hexagonal InGaSe2 [P6_3mc, No. 186] by optB88-vdW → conduction-band effective mass 0.07 m₀
GaAlO3 [R3], neutral Ga vacancy (6-fold site), 40-atom cell by PBE+D3 → computed maximum bandgap in the neighbourhood of the Fermi energy 3.878 eV, computed electronic gap between occupied and empty levels 0.000 eV [experiment: GaAlO3 (alloy, R-3c): band gap 6.45 eV (film, XPS energy-loss onset)]
hexagonal tungsten disulfide (WS2) [P6_3/mmc, No. 194], 2D sheet, number of layers: 1 by HSE06@PBE → computed lowest direct bandgap 2.473 eV [experiment: bulk WS2 (P63/mmc): smallest direct gap 1.97 eV (spectroscopic ellipsometry)]
rhombohedral Nb2CS2 [R-3m, No. 166] by PBE+D3(BJ) → electronic DOS in a window of about ±0.4 eV centered on the Fermi energy 0.290 states/eV per atom
alpha-germanium nitride, neutral interstitial O, nitrogen-rich, 28 atoms/cell by SevenNet-l3i5+D3(BJ) (machine-learned potential) → formation enthalpy 0.98 eV
HfTiC [R3m], (11-20) surface, 6.3 Å film by vdW-DF-C09 → vacuum work function 2.83 eV
monoclinic NbWSi4 [C2/m, No. 12], (100) face, 12.1 Å thin film by rSCAN → electronic DOS in a window of about ±0.2 eV centered on the Fermi energy 0.492 states/eV per atom
CsKBi2O6 [Fm-3m] by PBEsol (remark: doubtful: the cell and its end members may not have kept one structure) → mixing energy relative to CsBiO3 and KBiO3 in the Pm-3m structure 8.322 meV/atom
orthorhombic KC [Immm, No. 71], (100) face, 11.7 Å thin film by PBEsol → surface energy σ 0.31 J/m^2
cubic Li2Pt3B [P4_332, No. 212], (001) face, 6.8 Å thin film by PET-OMAD-S (machine-learned potential) → surface energy σ 1.65 J/m^2
cubic TaFe3 [Fm-3m, No. 225] by PBE → elastic Debye temperature θ_D 388.1 K
rhombohedral TaNbC2 [R-3m, No. 166] by PBEsol → electronic DOS in a window of about ±0.2 eV centered on the Fermi energy 0.336 states/eV per atom, average Fermi velocity 7.664 10⁵ m/s
orthorhombic tantalum disilicide (TaSi2) [Fddd, No. 70], (001) face, 13.0 Å thin film by PBEsol → vacuum work function 4.38 eV [experiment: TaSi2 (P6222): work function 4.71 eV (298 K)]
HfZrTiN3 [Imm2], (010) surface, 4.4 Å film by r2SCAN → surface energy σ 1.58 J/m^2
rhombohedral Al2NP [R3m, No. 160], (11-20) face, 5.2 Å thin film by PBEsol → average nearest-neighbour interatomic distance 1.974 Å, extent of the slab's atomic coordinates along the surface normal 4.320 Å, shortest interatomic distance 1.816 Å
TiAl2 [Cmmm], neutral Al vacancy (site 3 of 3), 36-atom cell by PBE → electronic DOS in a window of about ±0.4 eV centered on the Fermi energy 0.570 states/eV per atom
hexagonal MoRu [P-6m2, No. 187], (11-20) face, 12.3 Å thin film by revPBE → electronic DOS in a window of about ±0.2 eV centered on the Fermi energy 0.899 states/eV per atom
tetragonal MgZn2As2P4 [P-42m, No. 111] by PBE (remark: doubtful: the cell and its end members may not have kept one structure) → mixing energy relative to Mg3As2P4 and Zn3As2P4 in the P-43m structure 1.595 meV/atom
CrAs, (010) film, about 7 Å thick, with Sb for the outermost As by PBE → vacuum work function 4.78 eV
trigonal Ti3CN2 [P-3m1, No. 164], B-for-N substitution, 25% B doping by r2SCAN → a-axis lattice constant 3.034 Å, lattice parameter c 7.521 Å, mean distance between the dopant and its 6 nearest neighbours 2.221 Å, relative change in mean atomic volume 3.097 %
hexagonal barium titanium sulfide [P6_3/mmc, No. 194] by r2SCAN → formation energy per atom -1.95 eV atom⁻¹
TaNbO5 [P21/m], (010) surface, 5.7 Å film by PBEsol → ionization potential (IP) 6.20 eV
hexagonal titanium monoselenide (TiSe) [P6_3/mmc, No. 194], (10-10) face, 11.6 Å thin film by r2SCAN (remark: doubtful: it includes the strain energy of another functional's geometry) → surface energy σ 0.89 J/m^2
rhombohedral ZnSnAsSb [R3m, No. 160], (11-20) face, 10.6 Å thin film by PBEsol → average nearest-neighbour interatomic distance 2.547 Å, extent of the slab's atomic coordinates along the surface normal 9.282 Å, shortest interatomic distance 2.400 Å